First-principles data

Calculations on Li2CuSn in F-43m, #216 with r2SCAN yield a cell volume per atom of 15 A^3/atom. As measured, it has a volume of 15.49 Å³/atom (diffraction).